DFT results

Within RPA@PBEsol, orthorhombic VNi (Amm2, #38) (remark: doubtful: it includes the strain energy of another functional's geometry) is found to have a formation energy of -0.1 eV/atom.
CeSi2 (I41/amd) was studied in r2SCAN meta-GGA, where its volume equals 20 Å³/atom.
Within DFT-LDA, tetragonal FeCo4Zn2Sn (P4/mmm, #123) is found to have a lowest optical phonon at the zone centre (negative if imaginary) of 96.72 cm⁻¹.
Within rigid-ion Morse (force field), perovskite magnesium metagermanate (Pnma, #62) (remark: doubtful: it includes the strain energy of another functional's geometry) is found to have an energy relative to the P4mm structure of -333.0 meV/atom.
orthorhombic Ag2SiTe3 (Imm2, #44) was studied in DFT (PBEsol), where its volume equals 29 Å³/atom.
hexagonal MnPt3 (P6_3/mmc, #194) was studied in DFT (PBEsol) (remark: doubtful), where its density of states within about 0.2 eV of the Fermi level equals 1.006 states/eV per atom and its largest spin moment on one atom equals 3.753 μB. Measurements on MnPt3 (Pm-3m) find an ordered moment of 3.6 μB (for Mn).
Pb2CoVO6 (Fm-3m) (on the lattice of Pb2CoNbO6) was studied in r2SCAN meta-GGA, where its density of states within about 0.2 eV of the Fermi level equals 0.359 states/eV per atom, its spin polarisation near the Fermi level equals -99.84 % and its largest spin moment on one atom equals 2.986 μB.
Within r2SCAN meta-GGA, tetragonal Mg3Sn3S2Te4 (P4mm, #99) is found to have a computed band gap of 0.0 eV.
Within r2SCAN+rVV10, triclinic silver dimolybdate (under biaxial strain of +1% in the (100) plane) is found to have a volume of 13 Å³/atom. In the lab, unstrained Ag2Mo2O7 (P-1) shows a volume of 13.37 Å³/atom (diffraction).
orthorhombic Nb5Ag (Cmmm, #65) was studied in TASK, where its computed band gap equals 0.0 eV.
Within r2SCAN meta-GGA, Sc3AuGa3Ge2 (P-62m) (on the lattice of Sc3NiGa3Ge2) is found to have a bulk modulus of 128 GPa.
Within DFT (PBEsol), orthorhombic Mo4Cu3 (Fmmm, #69) (uniaxially strained by +1.2% along [001]) is found to have a density of states within about 0.2 eV of the Fermi level of 0.625 states/eV per atom, an energy relative to the unstrained cell of 0.882 meV/atom and a uniaxial stress, positive in tension of 1.539 GPa.